{"formula": "CdZn4Se3Te2", "sg": "Cm", "case": "+0.8% biaxial strain in the (001) plane", "xc": "hybrid DFT (HSE06)", "unit cell dimension a [Å]": 14.05, "b-axis lattice constant [Å]": 4.240, "cell parameter along the c axis [Å]": 10.36, "mass density [g cm⁻³]": 5.394, "⟨dNN⟩ [Å]": 2.539, "d_min(Se–first shell) [Å]": 2.489}
{"formula": "Fe₆Si", "sg": "R3̄m, #166", "xc": "DFT (PBEsol)", "unit cell dimension a [Å]": 3.918, "cell parameter along the c axis [Å]": 16.96, "mass density [g cm⁻³]": 8.022, "⟨dNN⟩ [Å]": 2.391, "first-shell Fe bond distance (max.) [Å]": 2.452}
{"formula": "Tl₂TiFCl₄", "sg": "P4/mmm, #123", "xc": "hybrid DFT (HSE06)", "unit cell dimension a [Å]": 7.584, "cell parameter along the c axis [Å]": 3.966, "mass density [g cm⁻³]": 4.495, "⟨dNN⟩ [Å]": 2.546}
{"formula": "HfCoNiSi₂", "sg": "Cccm, #66", "case": "+1.2% biaxial strain in the (001) plane", "xc": "DFT (r2SCAN)", "unit cell dimension a [Å]": 5.272, "b-axis lattice constant [Å]": 9.761, "cell parameter along the c axis [Å]": 5.197, "mass density [g cm⁻³]": 8.749, "⟨dNN⟩ [Å]": 2.364, "d_min(Ni–first shell) [Å]": 2.261}
{"formula": "Ni₈In", "sg": "I4/mmm, #139", "case": "spins ferromagnetic", "xc": "DFT (r2SCAN)", "unit cell dimension a [Å]": 7.599, "cell parameter along the c axis [Å]": 3.578, "mass density [g cm⁻³]": 9.394, "⟨dNN⟩ [Å]": 2.427}
{"formula": "Cs2NiTeO6", "sg": "P-3m1", "case": "at 8 GPa", "xc": "hybrid DFT (HSE06)", "unit cell dimension a [Å]": 6.029, "cell parameter along the c axis [Å]": 4.963, "mass density [g cm⁻³]": 5.825, "⟨dNN⟩ [Å]": 2.112, "d_min(Ni–first shell) [Å]": 1.877, "first-shell Ni bond distance (max.) [Å]": 1.877}
{"formula": "sulfuric anhydride", "sg": "P4̄2₁c, #114", "case": "at 3 GPa", "measured": "SO3 (phase not stated) at ambient pressure: density = 2.285 g/cm³ (195 K)", "xc": "r²SCAN+D3(BJ)", "unit cell dimension a [Å]": 8.935, "cell parameter along the c axis [Å]": 4.661, "mass density [g cm⁻³]": 2.858, "⟨dNN⟩ [Å]": 1.452, "d_min(O–first shell) [Å]": 1.395, "first-shell O bond distance (max.) [Å]": 1.632}
{"formula": "KNbO3", "sg": "Amm2", "measured": "a = 4.007 Å (perovskite, on the paper's own axes), density = 4.62 g/cm³ (distorted perovskite)", "xc": "hybrid DFT (HSE06)", "unit cell dimension a [Å]": 3.945, "b-axis lattice constant [Å]": 5.714, "cell parameter along the c axis [Å]": 5.747, "mass density [g cm⁻³]": 4.614, "⟨dNN⟩ [Å]": 2.056, "d_min(Nb–first shell) [Å]": 1.853}
{"formula": "In₃Al₂BP₆", "sg": "P3m1, #156", "case": "at 4.5 GPa", "xc": "DFT (r2SCAN)", "unit cell dimension a [Å]": 3.853, "cell parameter along the c axis [Å]": 19.18, "mass density [g cm⁻³]": 4.008, "⟨dNN⟩ [Å]": 2.295, "d_min(B–first shell) [Å]": 1.922, "first-shell B bond distance (max.) [Å]": 1.922}
{"formula": "TiBr₂Cl", "sg": "Amm2, #38", "case": "-0.5% biaxial strain in the (100) plane", "xc": "HSE06+D3", "unit cell dimension a [Å]": 5.882, "b-axis lattice constant [Å]": 11.38, "cell parameter along the c axis [Å]": 6.722, "mass density [g cm⁻³]": 3.588, "⟨dNN⟩ [Å]": 2.464, "d_min(Br–first shell) [Å]": 2.503}
{"formula": "Ni₈B₃C", "sg": "P422, #89", "case": "-1.2% biaxial strain in the (110) plane", "xc": "DFT (r2SCAN)", "unit cell dimension a [Å]": 4.884, "cell parameter along the c axis [Å]": 4.219, "mass density [g cm⁻³]": 8.485, "⟨dNN⟩ [Å]": 2.083, "d_min(B–first shell) [Å]": 2.071, "first-shell B bond distance (max.) [Å]": 2.117}
{"formula": "LiCa₂AgCl₆", "sg": "R3, #146", "xc": "hybrid DFT (HSE06)", "unit cell dimension a [Å]": 6.819, "cell parameter along the c axis [Å]": 18.64, "mass density [g cm⁻³]": 2.705, "⟨dNN⟩ [Å]": 2.618, "d_min(Cl–first shell) [Å]": 2.526, "first-shell Cl bond distance (max.) [Å]": 3.014}
{"formula": "cubic perovskite barium bismuthate", "case": "at 4 GPa", "measured": "BaBiO3 (orthorhombic) at ambient pressure: density = 7.88 g/cm³", "xc": "DFT (r2SCAN)", "unit cell dimension a [Å]": 4.330, "mass density [g cm⁻³]": 8.065, "⟨dNN⟩ [Å]": 2.344, "d_min(O–first shell) [Å]": 2.165, "first-shell O bond distance (max.) [Å]": 2.165, "volume strain εV [%]": -3.021}
{"formula": "C₁₈H₈N₄O₂", "sg": "C2/m, #12", "case": "at 1 GPa", "measured": "C18H8N4O2 (C2/m): a = 10.591, b = 16.035, c = 3.802 Å (296 K, X-ray diffraction, on the paper's own axes)", "xc": "r²SCAN+D3(BJ)", "unit cell dimension a [Å]": 10.18, "b-axis lattice constant [Å]": 15.82, "cell parameter along the c axis [Å]": 3.613, "mass density [g cm⁻³]": 1.785, "⟨dNN⟩ [Å]": 1.200}
{"formula": "TiSn₃SSe₇", "sg": "Pm, #6", "case": "-0.8% biaxial strain in the (001) plane", "xc": "r²SCAN+D3(BJ)", "unit cell dimension a [Å]": 6.492, "b-axis lattice constant [Å]": 3.719, "cell parameter along the c axis [Å]": 12.31, "mass density [g cm⁻³]": 5.526, "⟨dNN⟩ [Å]": 2.615, "d_min(Ti–first shell) [Å]": 2.405}
{"formula": "LiCo₂SbSe₄", "sg": "I4̄2m, #121", "xc": "DFT (r2SCAN)", "unit cell dimension a [Å]": 5.462, "cell parameter along the c axis [Å]": 11.92, "mass density [g cm⁻³]": 5.253, "⟨dNN⟩ [Å]": 2.363, "d_min(Sb–first shell) [Å]": 2.711, "first-shell Sb bond distance (max.) [Å]": 2.711}
{"formula": "pentatungsten trisilicide", "sg": "I4/mcm, #140", "measured": "a = 9.645, c = 4.97 Å (W5Si3 type), density = 14.5 g/cm³", "xc": "DFT (r2SCAN)", "unit cell dimension a [Å]": 9.623, "cell parameter along the c axis [Å]": 4.935, "mass density [g cm⁻³]": 14.58, "⟨dNN⟩ [Å]": 2.511, "d_min(W–first shell) [Å]": 2.467, "first-shell W bond distance (max.) [Å]": 3.213}
{"formula": "La₂RhPt₃Sn₄", "sg": "P4̄m2, #115", "case": "at 2 GPa", "xc": "DFT (r2SCAN)", "unit cell dimension a [Å]": 4.541, "cell parameter along the c axis [Å]": 10.75, "mass density [g cm⁻³]": 10.80, "⟨dNN⟩ [Å]": 2.798, "d_min(Rh–first shell) [Å]": 2.642, "first-shell Rh bond distance (max.) [Å]": 2.642}
{"formula": "Zr2Sn2PtSe10", "sg": "P3m1", "xc": "r²SCAN+rVV10", "unit cell dimension a [Å]": 3.789, "cell parameter along the c axis [Å]": 30.25, "mass density [g cm⁻³]": 6.201, "⟨dNN⟩ [Å]": 2.665}
{"formula": "Ti₄MoSi₃", "sg": "Cmmm, #65", "case": "at 2 GPa", "xc": "DFT (r2SCAN)", "unit cell dimension a [Å]": 5.622, "b-axis lattice constant [Å]": 11.59, "cell parameter along the c axis [Å]": 3.583, "mass density [g cm⁻³]": 5.285, "⟨dNN⟩ [Å]": 2.658}
{"formula": "Cd₂AuZn₃", "sg": "R3̄m, #166", "case": "+1% biaxial strain in the (0001) plane", "xc": "DFT (r2SCAN)", "unit cell dimension a [Å]": 5.368, "cell parameter along the c axis [Å]": 12.51, "mass density [g cm⁻³]": 9.863, "⟨dNN⟩ [Å]": 2.744, "d_min(Cd–first shell) [Å]": 3.038, "first-shell Cd bond distance (max.) [Å]": 3.275}
{"formula": "FeCuSi", "sg": "Cmcm, #63", "xc": "DFT (PBEsol)", "unit cell dimension a [Å]": 3.933, "b-axis lattice constant [Å]": 6.814, "cell parameter along the c axis [Å]": 4.976, "mass density [g cm⁻³]": 7.345, "⟨dNN⟩ [Å]": 2.342, "d_min(Fe–first shell) [Å]": 2.488}
{"formula": "C₁₄H₁₆N₂S₆", "sg": "P1̄, #2", "case": "at 4 GPa", "xc": "r²SCAN+D3(BJ)", "unit cell dimension a [Å]": 4.119, "b-axis lattice constant [Å]": 9.158, "cell parameter along the c axis [Å]": 9.584, "mass density [g cm⁻³]": 1.899, "⟨dNN⟩ [Å]": 1.238}
{"formula": "C6H9FO4", "sg": "P212121", "case": "at 4 GPa", "measured": "C6H9FO4 (P212121): a = 7.357, b = 8.286, c = 11.789 Å (150 K, diffraction, on the paper's own axes)", "xc": "r²SCAN+D3(BJ)", "unit cell dimension a [Å]": 7.007, "b-axis lattice constant [Å]": 7.761, "cell parameter along the c axis [Å]": 10.74, "mass density [g cm⁻³]": 1.867, "⟨dNN⟩ [Å]": 1.125, "d_min(H–first shell) [Å]": 0.983}